First-principles data

formula & space group & case & functional & remark & result & measured \\
\hline
Hf$_{5}$Sc$_{2}$O$_{13}$ & P1 & - & GGA-PBE & - & atomic volume 12 Å3/atom & - \\
Nb$_{2}$CdBa$_{3}$O$_{9}$ & P$\bar{3}$m1 & - & r²SCAN & - & r2SCAN electronic dielectric constant 4.62 & - \\
RbMnCrF6 & F-43m & - & GGA-PBE & - & formation energy -2.6 eV/atom & - \\
VTiO$_{4}$ & Cmmm & - & r²SCAN & the magnetic order is undecided & total magnetic moment per atom 0.2 μB/atom & - \\
UAl$_{2}$SrO$_{6}$ & Pmn2$_{1}$ & - & r²SCAN & - & atomic volume 11 Å3/atom & - \\
TlVBr3 & P63/mmc & - & r2SCAN+U+rVV10 & - & atomic volume 28 Å3/atom & - \\
HgTl$_{2}$Cl$_{4}$ & P4/mmm & - & r²SCAN & - & r2SCAN electronic dielectric constant 3.72 & - \\
Co$_{3}$FeMn & R3m & transition: Curie & PBE force theorem, mean field & - & mean-field Curie temperature from the magnetic force theorem 1828 K & - \\
Al$_{3}$Rh$_{4}$Sc & I4/mmm & - & r²SCAN & - & formation energy -1.2 eV/atom & - \\
Bi2Te3 & Pnma & - & GGA-PBE & - & formation energy -0.2 eV/atom & Bi2Te3 (R-3m): formation enthalpy = -79.21 kJ/mol, or -0.1642 eV/atom (powder, 298 K, EMF of concentration cells) \\
TaTlF$_{6}$ & R$\bar{3}$ & - & r²SCAN & - & atomic volume 16 Å3/atom & - \\
Li2CuSi2 & R-3m & - & a learned potential, on a structure that the potential relaxed and DFT didn't & - & mean atomic volume of the structure optimised with a machine-learned potential and not with DFT 13.07 Å3/atom; energy of formation ΔE$_{f}$ from a machine-learned interatomic potential at the geometry optimized with that potential rather than DFT -0.021 eV/atom; MLP-predicted formation energy with respect to competing phases for a structure relaxed by the MLP only, without DFT 179 meV atom⁻¹ & - \\
SnAl$_{2}$Te$_{4}$ & C2/c & - & r²SCAN & - & atomic volume 33 Å3/atom & - \\
Ca2Mg3CdAs4 & P3m1 & - & r2SCAN+rVV10 & - & crystal density 4.04 g/cm^3; energy relative to competing phases -3 meV atom⁻¹; crystal binding energy relative to isolated atoms 3.38 eV/atom & - \\
AlRe$_{2}$Nb & Fm$\bar{3}$m & - & r²SCAN & - & formation energy -0.2 eV/atom & - \\
Sn$_{6}$Fe$_{6}$Zr & P6/mmm & - & r2SCAN+rVV10 & - & calculated E$_{gap}$ 0.0 eV & - \\
SnPbCs$_{2}$ & Pmmn & - & r²SCAN & - & crystal density 4.88 g/cm^3; energy relative to competing phases 17 meV atom⁻¹; crystal binding energy relative to isolated atoms 2.26 eV/atom & - \\
CeIr3 & R-3m & - & GGA-PBE & - & G-modulus 46.8 GPa; Young's modulus E 131 GPa & - \\
NbLaNaKO$_{5}$ & P4/nmm & - & r²SCAN & - & calculated E$_{gap}$ 4.0 eV & - \\
(H3O)2Sr(SO4)2 & C2 & - & r2SCAN+rVV10 & - & atomic volume 11 Å3/atom & - \\
Pb$_{2}$CaTeO$_{6}$ & C2/c & - & r²SCAN & - & total magnetic moment per atom 0.0 μB/atom & - \\
ThCu$_{4}$La$_{3}$O$_{12}$ & Im$\bar{3}$ & - & r²SCAN & - & calculated E$_{gap}$ 0.0 eV & - \\
B$_{2}$O$_{3}$ & C2 & - & r²SCAN & - & crystal density 1.11 g/cm^3; crystal binding energy relative to isolated atoms 6.68 eV/atom & B2O3 (amorphous): density = 1.844 g/cm³ (298 K, glass, 18-25 C); B2O3 (phase not stated): cohesive energy = 3145.7 kJ/mol, or 6.5206 eV per atom (298 K, enthalpy of atomisation at 298.15 K) \\
IrTe$_{6}$I$_{3}$ & R$\bar{3}$c & - & HSE & - & calculated smallest direct gap 1.31 eV & - \\
orthorhombic PbCsCl$_{3}$ & Pnma & - & r2SCAN+rVV10 & - & crystal density 4.29 g/cm^3; energy relative to competing phases 10 meV atom⁻¹; crystal binding energy relative to isolated atoms 3.39 eV/atom & density = 4.24 g/cm³ (orthorhombic, 298 K) \\
VFeO$_{3}$ & R$\bar{3}$ & - & r2SCAN+U & - & energy relative to competing phases -1 meV atom⁻¹ & - \\
FrTlSnBr6 & F-43m & - & HSEsol & - & calculated smallest direct gap 2.40 eV; crystal density 5.60 g/cm^3 & - \\
LaCN$_{2}$F & P2$_{1}$/m & - & r2SCAN+rVV10 & - & crystal density 4.95 g/cm^3; energy relative to competing phases -27 meV atom⁻¹; crystal binding energy relative to isolated atoms 6.42 eV/atom & - \\
GdRbTeS & Pmmn & - & r2SCAN+rVV10 & - & total magnetic moment per atom 0.0 μB/atom & - \\
FeKCl$_{3}$ & Pnma & - & r2SCAN+U+rVV10 & - & maximum altermagnetic spin splitting 0.03 eV; average altermagnetic spin splitting 0.002 eV; energy of the lowest non-altermagnetic order relative to the lowest altermagnetic order 0.0 meV per magnetic atom & - \\
Al$_{2}$CuGd & R$\bar{3}$m & - & r²SCAN & - & formation energy -0.5 eV/atom & - \\
FeSmSb$_{2}$ & P4/nmm & - & GGA-PBE & 4f moments left out & site magnetic moment (max.) 2.33 μ_B; μ_0M_s 0.00 T; absolute DOS spin polarization at E$_{F}$ 0.0 %; energy of the lowest non-ferromagnetic order relative to the ferromagnetic state -30 meV per magnetic atom & - \\